Hf4VN5 (R-3m); PET-OMat-S (machine-learned potential); heat of formation -1.6 eV/atom
NaLuSe2 (R-3m); PBE; ρ 5.886 g/cm³; mean NN distance 2.882 Å; unit-cell parameter a 4.069 Å; c-axis lattice parameter 21.00 Å; average of the 6 shortest interatomic distances from the Se site 2.933 Å
MoCo2B4 (Immm), -3% uniaxial strain along [001]; PET-OMat-S (machine-learned potential); energy difference ΔE with respect to the unstrained lattice 13.05 meV per atom; longitudinal stress in uniaxial tension (+) or compression (−) -17.22 GPa
HfTaNi2 (P4/mmm); PBEsol; heat of formation -0.3 eV/atom
Sn3Ge (C2/c), -1.2% biaxial strain in the (001) plane; PBEsol; longest Ge bond length in the first coordination shell 3.088 Å; strain perpendicular to the (001) plane 1.169 %
MgSnO2 (Pm); PBE; heat of formation -1.8 eV/atom
Y3BiO4Se2 (Amm2), +1% biaxial strain in the (010) plane, other dimensions held; PBEsol (remark: doubtful); me* 0.95 m_0
δ-FeSe; PBEsol; DOS near EF (about ±0.2 eV) 1.039 states/eV per atom; spin polarisation near the Fermi level -45.89 %; highest spin magnetic moment among all atomic sites 2.428 Bohr magnetons
Y3Si6N11 (P4bm), +2% uniaxial strain along [001], other dimensions held; mBJ; calculated electronic band gap 4.1 eV
Li2LaGa (Fm-3m); WC (remark: doubtful); DOS near EF (about ±0.2 eV) 0.292 states/eV per atom
ScSn2TaO6 (Pmm2); PBE (remark: doubtful); directionally averaged hole effective mass (harmonic mean) 0.516 m_0
IrCu2Al (Cmmm); SevenNet-l3i5 (machine-learned potential); volume 13 Å3/atom
Zr5NbC3N3 (P3m1); r2SCAN; DOS near EF (about ±0.4 eV) 0.264 states/eV per atom
K4ZnBiAs (R3m), +1% biaxial strain in the (10-10) plane, other dimensions held; PBE; lowest zone-center optical phonon frequency (negative if imaginary) 25.68 cm-1
WMo3S8 (Imm2); LDA; heat of formation -1.3 eV/atom
Na2TaNbO6 (P4/mmm); PW91 (remark: doubtful); directionally averaged hole effective mass (harmonic mean) 1.672 m_0
Pt3Ni3GeSi5 (Pm); PBEsol; heat of formation -0.5 eV/atom
In7AlP7As (Pm); revTPSS; calculated lowest direct bandgap 0.740 eV
In2B2N3P (Pmm2), at 2 GPa; rev-vdW-DF2 (remark: doubtful); directionally averaged hole effective mass (harmonic mean) 0.414 m_0
Ca2ZrTiO6 (P4/mmm); PBEsol; volume 13 Å3/atom
MgCd2ZnSe4 (P1); HSE06@PBE; calculated electronic band gap 1.9 eV
B1 BaO; revPBE+D3(BJ); single-crystal elastic constant C44 34.49 GPa [experiment: C44 35.5 GPa (single crystal, 293 K, ultrasonic)]
WMoSe4 (P-6m2), +1.6% biaxial strain in the (0001) plane, other dimensions held; rev-vdW-DF2 (remark: without LO-TO splitting); highest-frequency Γ mode without LO–TO splitting 338 cm-1
MgHgCu (Imma); PET-MAD-S 1.6 (machine-learned potential); Voigt–Reuss–Hill shear modulus 27.32 GPa; Young's modulus (Voigt–Reuss–Hill average) 73.57 GPa; polycrystalline Poisson's ratio ν (Hill average) 0.347; speed of sound (longitudinal, polycrystalline) 3.596 km/s; transverse acoustic velocity vT in polycrystalline form 1.742 km/s; Debye temperature from elastic constants 223.5 K
beta-CuBr (P63mc); PBE; volume 23 Å3/atom [experiment: volume 23.77 Å³/atom (diffraction)]
GeHf5N8 (Pm); MACE-MPA-0 (machine-learned potential); incompressibility 97 GPa
PBr3 (P63), +1% biaxial strain in the (0001) plane; r2SCAN+D3(BJ); unit-cell parameter a 6.714 Å; c-axis lattice parameter 6.890 Å; ρ 3.342 g/cm³; mean NN distance 2.238 Å; minimum distance from Br to its nearest neighbors 2.238 Å; longest Br bond length in the first coordination shell 2.238 Å [experiment: unstrained PBr3 (Pnma): density 3.47 g/cm³ (from unit cell)]
ScIn2P2As (P-6m2), at 3 GPa; PBE; DOS near EF (about ±0.2 eV) 0.184 states/eV per atom
LiMnPO4 (P-42c); PBEsol; highest spin magnetic moment among all atomic sites 4.418 Bohr magnetons; total energy with respect to the I-4-ordered phase 2.393 meV per atom [experiment: LiMnPO4 (olivine, Pnma): ordered moment 5.2 μB (for Mn, neutron diffraction)]
Au3Cl2Br (I4/mmm); PBEsol; lowest zone-center optical phonon frequency (negative if imaginary) 25.67 cm-1
Re3Mn3In2C2 (P4mm), -0.5% biaxial strain in the (110) plane; PBEsol (remark: not the ground state); DOS near EF (about ±0.2 eV) 0.957 states/eV per atom; spin polarisation near the Fermi level 2.84 %; highest spin magnetic moment among all atomic sites 1.979 Bohr magnetons; energy difference ΔE with respect to the unstrained lattice 0.550 meV per atom; avg. in-plane stress (+ = tension) -1.311 GPa
Ti3Pt3GeSi2 (P-62m); PBEsol; unit-cell parameter a 6.401 Å; c-axis lattice parameter 3.789 Å; ρ 10.60 g/cm³; mean NN distance 2.493 Å